rSCAN run on TiMoN2 (P-6m2) finished: DOS within ~0.2 eV of EF = 0.558 states/eV per atom, Fermi velocity averaged over the Fermi surface = 2.667 10⁵ m/s
WC run on Fe₂CoNi (No. 160) finished: DOS within ~0.2 eV of EF = 1.199 states/eV per atom, Fermi velocity averaged over the Fermi surface = 2.292 10⁵ m/s, spin polarization near the Fermi level = -59.84 %, largest local magnetic moment (spin contribution) = 2.532 Bohr magnetons
r2SCAN+rVV10 run on In (Fm-3m) finished: DOS within ~0.2 eV of EF = 0.425 states/eV per atom, Fermi velocity averaged over the Fermi surface = 15.39 10⁵ m/s, C11 = 45.31 GPa, C12 = 47.56 GPa, C44 = 8.43 GPa
PBE run on SrRuO₃ (No. 74) finished: DOS within ~0.2 eV of EF = 0.389 states/eV per atom, spin polarization near the Fermi level = -52.47 %
PBEsol run on Mn₃Ge (No. 223) finished: DOS within ~0.2 eV of EF = 1.424 states/eV per atom, spin polarization near the Fermi level = 40.58 %, largest local magnetic moment (spin contribution) = 0.757 Bohr magnetons [experiment: Mn3Ge (D0_19, P63/mmc): ordered moment = 2.4 μB (for Mn, 77 K, composition Mn3.4Ge)]
vdW-DF-cx run on SnHgS2 (P4mm) (remark: doubtful) finished: DOS within ~0.2 eV of EF = 0.200 states/eV per atom
AM05 run on fcc Cu finished: DOS within ~0.2 eV of EF = 0.285 states/eV per atom, Fermi velocity averaged over the Fermi surface = 11.34 10⁵ m/s, C11 = 213.9 GPa, C12 = 153.3 GPa, C44 = 105.3 GPa [experiment: C11 = 170 GPa (fcc, single crystal, listed beside 0 K calculations), C12 = 121.4 GPa (cubic, single crystal, 298 K), C44 = 75.3 GPa]
r2SCAN run on CuGaO2 (R3m), +1.5% uniaxial strain along [11-20] finished: DOS within ~0.2 eV of EF = 0.329 states/eV per atom
RPBE run on TiPtS₄ (No. 10), cell parameters taken from CrPtS₄ (remark: doubtful) finished: DOS within ~0.2 eV of EF = 0.166 states/eV per atom
r2SCAN+D3(BJ) run on SnGe (F-43m) finished: DOS within ~0.2 eV of EF = 0.014 states/eV per atom
optB88-vdW run on Ti₂Nb₃N₅ (No. 12) finished: DOS within ~0.2 eV of EF = 0.431 states/eV per atom
r2SCAN run on CsRbPbBrI₅ (No. 44) (remark: doubtful) finished: DOS within ~0.2 eV of EF = 0.259 states/eV per atom
r2SCAN run on Ta₅Al₂C₃ (No. 166), +2% biaxial (0001) strain at constant perpendicular cell length finished: DOS within ~0.2 eV of EF = 0.223 states/eV per atom, E_strain = 17.94 meV atom⁻¹, ⟨σ∥⟩ (tension positive) = 9.990 GPa
r2SCAN run on Sn₂VSe₆, 2D form, strained +3% along both in-plane axes finished: DOS within ~0.2 eV of EF = 0.421 states/eV per atom, spin polarization near the Fermi level = 70.65 %, largest local magnetic moment (spin contribution) = 1.339 Bohr magnetons
PBEsol run on Pb₂NbTiO₆ (No. 160) finished: DOS within ~0.2 eV of EF = 0.264 states/eV per atom
revPBE run on Y₂FeCo₃B₄ (No. 21), [001] axis strained uniaxially by +3.6% finished: DOS within ~0.2 eV of EF = 0.392 states/eV per atom
PBEsol run on Pb2Si3CGe4 (R3m), at 3 GPa finished: DOS within ~0.2 eV of EF = 0.242 states/eV per atom
PBE run on ScTaH₂ (No. 47), +1.5% (001) biaxial strain finished: DOS within ~0.2 eV of EF = 0.401 states/eV per atom, Fermi velocity averaged over the Fermi surface = 3.495 10⁵ m/s
PBE run on L12 Pt3Zn (Pm-3m) finished: DOS within ~0.2 eV of EF = 0.975 states/eV per atom, Fermi velocity averaged over the Fermi surface = 3.817 10⁵ m/s, Drude ħω_p (rms average over x, y and z) = 6.267 eV, ρ0λ averaged over transport directions = 6.850 10⁻¹⁶ Ω m²
revPBE run on InGe (No. 194) finished: DOS within ~0.2 eV of EF = 0.472 states/eV per atom
RPBE run on TaMoS₃Se (No. 156), [1-100] axis strained uniaxially by +2% finished: DOS within ~0.2 eV of EF = 0.416 states/eV per atom
PBEsol run on HfTa₄C₅ (No. 12), -2.4% [010] uniaxial strain, lateral dimensions fixed finished: DOS within ~0.2 eV of EF = 0.266 states/eV per atom, E_strain = 13.23 meV atom⁻¹, applied uniaxial stress (σ > 0 for tension) = -16.12 GPa
RPBE run on MoCoZn₂ (No. 123) finished: DOS within ~0.2 eV of EF = 1.006 states/eV per atom, Fermi velocity averaged over the Fermi surface = 2.664 10⁵ m/s, spin polarization near the Fermi level = -51.13 %, largest local magnetic moment (spin contribution) = 1.555 Bohr magnetons
PBE run on CaCu5-type YNi₅, +2% (0001) biaxial strain finished: DOS within ~0.2 eV of EF = 1.016 states/eV per atom, spin polarization near the Fermi level = -27.57 %, largest local magnetic moment (spin contribution) = 0.349 Bohr magnetons